We ran optB86b-vdW on CsCl-type TmCd (space group Pm-3m) and found that its lattice parameter a is 3.653 Å. Measurements on it find a = 3.66 Å.
We ran DFT (LDA) on AuLa (space group Pnma, No. 62) and found that its lattice parameter a is 7.437 Å, its unit cell dimension b is 4.740 Å and its cell parameter along the c axis is 5.843 Å. Measurements on it find a = 7.605 Å (single crystal, 295 K, single-crystal X-ray diffraction, on the paper's own axes).